Simulation summary

According to mBJ, CuSiO3 (Ibam) has a largest single-site spin moment (m_max) of 0.806 Bohr magnetons.

According to PET-OMat-S (machine-learned potential), AsBIn2Sb2 (#156) (remark: without LO-TO splitting) has a highest phonon wavenumber at q = 0 (without LO–TO splitting) of 558 cm^-1.

According to DFT-PBE, GeSi10Sn (#8) (-2.4% (010) biaxial strain) has a unit-cell parameter a of 20.05 Å, a cell length b of 4.000 Å, a cell length c of 6.674 Å, a mass density of 3.108 g cm⁻³, a mean distance to the closest neighbouring atom of 2.344 Å and a minimum first-shell distance around Sn of 2.506 Å.

According to MACE-MPA-0 (machine-learned potential), MgCdZn2Si2O8 (C2) (-1.5% biaxial strain in the (010) plane, other dimensions held) has a ΔE vs. the undeformed cell of 4.638 meV/atom and an avg. in-plane stress (+ = tension) of -4.082 GPa.

At the DFT-PBEsol level, CuPt-ordered InGaP2 (R3m) (+1% uniaxial strain along [0001]) shows a unit-cell parameter a of 3.990 Å, a cell length c of 19.87 Å, a mass density of 4.482 g cm⁻³, a mean distance to the closest neighbouring atom of 2.409 Å, a minimum first-shell distance around Ga of 2.359 Å and a distance from Ga to its farthest first-shell neighbor of 2.421 Å.

When AsIn (F-43m) is measured, the volume is 27.79 Å³/atom (diffraction). At the PET-MAD-S 1.6 (machine-learned potential) level, wurtzite AsIn shows an atomic volume of 28.4 A^3/atom.

At the DFT-PBEsol level, Bi2FeO6Ru (#146) (-1.5% (0001) biaxial strain) shows a lattice strain Δd/d_0 of the (0001) planes of 2.973 %.

Experiment gives SrSi2 (P4132) a volume of 23.26 Å³/atom (diffraction). According to DFT-PBEsol, SrSi2 (P-3m1) has an atomic volume of 22.9 A^3/atom.

According to DFT-PBE, rock-salt SbY (#225) has a density of states within about 0.2 eV of the Fermi energy of 0.141 states/eV per atom, a VRH shear modulus G of 36.12 GPa, a Hill-averaged Young's modulus of 90.42 GPa, a C11 of 146.2 GPa, a C12 of 17.94 GPa and a C44 of 24.10 GPa.

According to DFT-PBEsol, Cu2GaInS4 (#82) has an E_f of -0.57 eV per atom.

Experimentally, K2SnCl6 (P4/mnc) has a volume of 27.61 Å³/atom (diffraction). According to PET-OMAD-S (machine-learned potential), K2SnCl6 (P21/c) has an atomic volume of 28.2 A^3/atom.

At the DFT (LDA) level, AsB6N3P2 (#8) (biaxially strained by +3% in the (001) plane, cell otherwise fixed) (remark: doubtful: so small a gap may close between the k-points) shows a calculated bandgap energy of 0.02 eV.

According to DFT-PBE, F4MgMn (#65) (+1% [010] uniaxial strain) has a distance from Mg to its farthest first-shell neighbor of 2.057 Å and an average lateral strain of -0.150 %.

At the DFT-PBEsol level, Li2FeO3 (Cmc21) (+2% biaxial strain in the (100) plane, other dimensions held) shows a calculated bandgap energy of 0.33 eV.

According to DFT-PBE, AsIn3NP (#156) (-0.75% [0001] uniaxial strain) has a unit-cell parameter a of 4.050 Å, a cell length c of 9.986 Å, a mass density of 5.436 g cm⁻³, a mean distance to the closest neighbouring atom of 2.395 Å, a minimum first-shell distance around N of 2.170 Å and a distance from N to its farthest first-shell neighbor of 2.399 Å.

According to PBE+D3(BJ), WVS4 (P-3m1) has a total magnetic moment per atom of 0.13 μB per atom.

According to DFT-r2SCAN, Al4AsSb3 (#160) (+3% (0001) biaxial strain) (remark: without LO-TO splitting) has a highest phonon wavenumber at q = 0 (without LO–TO splitting) of 351 cm^-1.

According to DFT-PBE, Al6Se7 (#11) has a unit-cell parameter a of 8.879 Å, a cell length b of 3.821 Å, a cell length c of 16.90 Å, a mass density of 4.207 g cm⁻³, a mean distance to the closest neighbouring atom of 2.548 Å and a lattice angle β of the conventional cell of 100.3 degrees.

At the EAM (force field) level, AlAg (R-3m) (on the lattice of AlCu) (remark: doubtful: it relaxed to a cell whose proportions differ from the given one's by over 8%) shows a min. optical phonon freq. at Γ (imag. as negative) of 145.5 cm^-1.

According to MACE-MPA-0 (machine-learned potential), CoNiRu2Si8 (#12) has an E_f of -0.38 eV per atom.

According to DFT-PBE, HgNi2Se3 (#164) has an E_f of -0.27 eV per atom.

At the DFT-PBEsol level, Ca2GaO6Ta (#87) (cell parameters taken from Sr2GaTaO6) (remark: without LO-TO splitting) shows a highest phonon wavenumber at q = 0 (without LO–TO splitting) of 791 cm^-1.

At the MACE-MPA-0 (machine-learned potential) level, Hg4S2SeTe (#156) shows an E_f of -0.15 eV per atom.

At the DFT-PBE level, Al4As2PSb (#38) shows a min. optical phonon freq. at Γ (imag. as negative) of 57.16 cm^-1.

According to SevenNet-l3i5 (machine-learned potential), As2GaIn2P (#156) (remark: without LO-TO splitting) has a highest phonon wavenumber at q = 0 (without LO–TO splitting) of 329 cm^-1.

At the GLLB-SC level, In2O3 (#152) (remark: doubtful) shows a harmonic mean of the directional hole effective masses of 2.264 m_0.

At the DFT-PBEsol level, LiYS2 (R-3m) shows a VRH shear modulus G of 32.70 GPa, a Hill-averaged Young's modulus of 81.25 GPa, a C11 of 120.0 GPa, a C12 of 33.06 GPa and a C13 of 25.39 GPa.

At the DFT-PBEsol level, CoHfNiSi2 (#119) (-1% [110] uniaxial strain) shows an average lateral strain of 0.254 %.

At the DFT-PBEsol level, In3Ga2Al3P8 (Cm) (+0.75% biaxial strain in the (001) plane) shows an atomic volume of 22.3 A^3/atom.

According to r2SCAN+D3(BJ)-ATM, a sheet of AlN (remark: without LO-TO splitting) has a highest phonon wavenumber at q = 0 (without LO–TO splitting) of 888 cm^-1.

At the PBE+D3(BJ) level, Ag3Bi2PS6 (P-3m1) shows a calculated bandgap energy of 0.00 eV.

According to GW (G₀W₀@PBE), AsF5 (#87) (biaxially strained by +1% in the (001) plane, cell otherwise fixed) has a calculated E_g^dir of 7.901 eV.